PBEsol run on germanium diarsenide (GeAs2) in Pa-3 finished: optical reflectivity at a wavelength of 589 nm = 56.84 %, refractive index at 589 nm = 3.489, extinction coefficient at 589 nm = 3.491, refractive index at 193 nm = 0.872, extinction coefficient at 193 nm = 2.720
PBEsol run on magnesium cadmium mercury sulfide MgCdHgS3 in C222_1 finished: harmonic average of the effective mass of holes over crystal directions = 0.352 m0, total energy with respect to the Imm2-ordered phase = 0.382 meV per atom
LDA run on calcium gallium silicide Ca3Ga4Si2 in C2/m, +2% uniaxial deformation along [100] finished: average DOS within approximately ±0.2 eV of the Fermi level = 0.301 states/eV per atom
HSE06 run on Cu2HgSiS2TeSe in P1, -3% biaxial strain in the (001) plane finished: longest center-to-vertex distance in the Te coordination polyhedron = 2.717 angstrom, strain perpendicular to the (001) plane = 3.632 %
r2SCAN run on Cu2InBS4 in I-4 finished: effective mass of electrons = 0.23 m0
DSH run on rubidium copper gold carbide Rb2CuAuC4 in P4/mmm finished: calculated band gap = 4.3 eV
SCAN run on LuNi5 intermetallic in P6/mmm finished: average DOS within approximately ±0.2 eV of the Fermi level = 0.733 states/eV per atom, electron spin polarization in an energy window around E_F = -52.11 %, highest spin moment of any atom = 0.485 μB
r2SCAN run on Ni2In intermetallic in Pnma finished: crystal density = 9.493 g/cc, average nearest-neighbor distance ⟨d_NN⟩ = 2.552 angstrom, a = 5.303 angstrom, unit-cell parameter b = 3.932 angstrom, c-axis lattice parameter = 7.792 angstrom, mean bond length between the Ni site and its 12 nearest neighbours = 2.676 angstrom
rVV10 run on C6H8As8S8 in C2/m, external pressure of 3 GPa (remark: doubtful: the cells may differ in a second way, such as a distortion that only some of them made, so their differences needn't come from the stated change) finished: average DOS within approximately ±0.4 eV of the Fermi level = 0.278 states/eV per atom
PET-OMat-S (machine-learned potential) run on Si2GeSn in P2/m, (010) plane strained biaxially by +1% finished: average volume per atom = 25 Å³ per atom
HSE06 run on barium ruthenate (BaRuO3) in P2_1/m finished: mean bond length between the Ba site and its 8 nearest neighbours = 2.717 angstrom
PBEsol run on MnCu2GeS2Te2 in C2 finished: formation energy per atom = -0.2 eV per atom
SevenNet-l3i5 (machine-learned potential) run on Ti4AuZn3 in P4/mmm finished: polycrystalline shear modulus in the Voigt-Reuss-Hill approximation = 35.57 GPa, E_Hill = 97.41 GPa, elastic stiffness constant C11 = 146.3 GPa, elastic stiffness constant C12 = 100.2 GPa, elastic stiffness constant C13 = 120.0 GPa, elastic stiffness constant C33 = 154.4 GPa
HSE06 run on InCu5Sn2 intermetallic in Pmm2 finished: calculated band gap = 0.0 eV
GW (G0W0@PBEsol) run on hexagonal close-packed ruthenium finished: calculated band gap = 0.0 eV; vs experiment: band gap = 0 eV (hexagonal, a metal, no gap)
r2SCAN+D3(BJ) run on Cu3Al3SeS5 in P31m, constrained to the Sc3Cu3SeS5 lattice finished: harmonic average of the effective mass of holes over crystal directions = 1.284 m0
r2SCAN run on barium calcium manganese oxide BaCaMnO4 in I4mm, +1.5% uniaxial deformation along [001] finished: highest spin moment of any atom = 2.561 μB
WC run on HfOSe in P4/nmm, -2.25% biaxial strain in the (110) plane finished: calculated band gap = 0.6 eV
r2SCAN+SOC run on Bi2Ge3S3Te3 in R3m finished: average DOS within approximately ±0.4 eV of the Fermi level = 0.253 states/eV per atom
PBEsol run on Sc2Pt2Al in Immm finished: average DOS within approximately ±0.2 eV of the Fermi level = 0.661 states/eV per atom, polycrystalline shear modulus in the Voigt-Reuss-Hill approximation = 48.11 GPa, E_Hill = 129.6 GPa, Poisson's ratio (Hill) = 0.346, polycrystalline longitudinal sound velocity = 4.662 km/s, polycrystalline shear wave velocity = 2.260 km/s
PBEsol run on GaBAs2 in R3m finished: elastic stiffness constant C44 = 54.04 GPa, Poisson's ratio (Hill) = 0.226, estimated Vickers hardness (empirical correlation) = 9.341 GPa, polycrystalline longitudinal sound velocity = 5.733 km/s, polycrystalline shear wave velocity = 3.409 km/s, elastic Debye temperature θ_D = 429.1 K
HSE06 run on Y2AsSb in R-3m finished: average DOS within approximately ±0.2 eV of the Fermi level = 0.092 states/eV per atom
r2SCAN run on EuGe2-type barium disilicide, ε = -3% along [1-100], all other strain components zero finished: average DOS within approximately ±0.2 eV of the Fermi level = 0.285 states/eV per atom, mean Fermi speed = 5.865 10⁵ m/s, strain-induced change in total energy = 9.569 meV per atom, uniaxial stress (tension positive) = -4.088 GPa
optB88-vdW run on NbRuIr2 intermetallic in P4/mmm finished: bulk elastic modulus = 308 GPa
r2SCAN run on Ga2InNAs2 in P3m1 finished: average DOS within approximately ±0.4 eV of the Fermi level = 0.116 states/eV per atom
r2SCAN run on Ti3C2Si MAX phase, external pressure of 3 GPa finished: average volume per atom = 12 Å³ per atom; vs experiment: Ti3C2Si (P63/mmc) at ambient pressure: volume = 12.06 Å³/atom (diffraction)
LDA run on Hf3GaN2 in Immm finished: average DOS within approximately ±0.2 eV of the Fermi level = 0.291 states/eV per atom
PBEsol run on TaAu2 intermetallic in Immm finished: average DOS within approximately ±0.2 eV of the Fermi level = 0.427 states/eV per atom, mean Fermi speed = 4.588 10⁵ m/s, polycrystalline shear modulus in the Voigt-Reuss-Hill approximation = 69.78 GPa, E_Hill = 188.9 GPa, Poisson's ratio (Hill) = 0.354, polycrystalline longitudinal sound velocity = 4.036 km/s
r2SCAN run on Li3MgIn4 intermetallic in P-4m2 finished: a = 5.152 angstrom, c-axis lattice parameter = 6.363 angstrom, crystal density = 4.959 g/cc, average nearest-neighbor distance ⟨d_NN⟩ = 3.020 angstrom
PET-OMAD-S (machine-learned potential) run on HfHg3Se2Br6 in P2_1/c, [100]–[010] shear strain: +3.38% finished: strain-induced change in total energy = 1.245 meV per atom, τ = 0.412 GPa
r2SCAN run on cuprous oxide (Cu2O) in Imma, (010) plane strained biaxially by +0.5% finished: average volume per atom = 13 Å³ per atom; vs experiment: unstrained Cu2O (Pn-3m): volume = 12.97 Å³/atom (diffraction)
PET-OMat-S (machine-learned potential) run on Mo3CoPt2Ni2 intermetallic in Pmmm finished: average volume per atom = 14 Å³ per atom